DFT results

| crystal | space group | system | measured | functional | remark | result |
|---|---|---|---|---|---|---|
| Ge₂SbAsTe₅ | P3m1 | - | - | rev-vdW-DF2 | - | computed smallest direct gap 0.272 eV |
| CsTe2O6 | R-3m | +2% biaxial strain in the (11-20) plane, other dimensions held | - | PET-MAD-S 1.6 (machine-learned potential) | doubtful | strain energy 10.98 meV/atom; mean biaxial stress (tension positive) 5.259 GPa |
| tungsten(IV) selenide (WSe₂) | Pa-3 | - | WSe2 (P63/mmc): band gap = 1.2 eV (indirect) | DFT-HSE06 | - | computed band gap Eg 0.00 eV |
| tetragonal titanium dihydride | - | - | volume = 7.25 Å³/atom (diffraction) | DFT-r2SCAN | - | V/N 7.1 Å^3/atom |
| ZrTi₂VSi₄ | Pmmm | at 12 GPa | - | DFT-r2SCAN | - | density of states within about 0.2 eV of the Fermi energy 0.517 states/eV per atom |
| YLuAl₂O₆ | P-3m1 | under uniaxial strain of +3.6% in the [0001] direction | - | DFT-r2SCAN | - | average electron effective mass 0.39 m₀ |
| GeS2 | P3221 | - | GeS2 (I-42d): volume = 22.88 Å³/atom (diffraction) | MACE-MPA-0 (machine-learned potential) | - | V/N 24.2 Å^3/atom |
| ordered Ge₀.₂Si₀.₈C | R3m | - | - | DFT-r2SCAN | - | hole effective mass (harmonic mean over directions) 0.505 m₀ |
| β-TaNO | P2₁/c | +1.5% [100] uniaxial strain, lateral dimensions fixed | unstrained TaNO (P21/c): smallest direct gap = 2.67 eV (powder, optical) | HSE06@PBE | - | computed smallest direct gap 3.570 eV |
| TiGeO₄ | F-43m | - | - | WC | - | computed smallest direct gap 4.283 eV |
| 4H-carborundum | - | +0.75% biaxial strain parallel to (0001) | unstrained SiC (4H, P63mc): band gap = 3.23 eV (300 K) | GW (G0W0 from PBE) | - | computed band gap Eg 3.06 eV |
| thortveitite-type copper(II) pyroarsenate | - | - | - | DFT (LDA) | - | magnetization M 0.00 μB/atom |
| SrFCl | P4/nmm | - | - | DFT-PBE | - | computed band gap Eg 5.96 eV |
| MgCdZnO₃ | Imm2 | under uniaxial strain of -1.5% in the [100] direction | - | TASK | - | computed smallest direct gap 1.942 eV |
| B2 CoAl | Pm-3m | at 3 GPa | - | EAM (force field) | - | V/N 10.7 Å^3/atom |
| CuBiBr₄ | R-3m | - | - | DFT-PBE | - | formation energy from the elements -0.43 eV per atom |
| KAg₇Mn₂O₆ | C2/m | - | - | DFT-r2SCAN | - | magnetization M 0.48 μB/atom |
| Sn₆C₅Ge | P3m1 | - | - | revTPSS | - | density of states within about 0.4 eV of the Fermi energy 0.157 states/eV per atom |
| Ni₃Ag | Cmmm | - | - | DFT-PBEsol | - | V/N 12.0 Å^3/atom |
| strontium hafnium selenide (SrHfSe₃) | Pm-3m | - | - | MACE-MPA-0 (machine-learned potential) | - | bulk elastic modulus 64 GPa |
| ScNiSb | F-43m | in the HoNiSb lattice | - | DFT-r2SCAN | - | largest local magnetic moment (spin contribution) 0.000 μB |
| Ge₅Si₇ | Pmm2 | - | - | PET-OMAD-S (machine-learned potential) | - | lowest q = 0 optical phonon frequency ν_opt (minus sign if imaginary) 64.83 cm-1 |
| tantalum monoarsenide (TaAs) | P6₃/mmc | - | - | MACE-MPA-0 (machine-learned potential) | - | formation energy from the elements -0.46 eV per atom |
| ordered Cd₀.₅Zn₀.₅O | P3m1 | under uniaxial strain of +0.75% in the [0001] direction | - | PET-OMat-S (machine-learned potential) | - | V/N 14.7 Å^3/atom |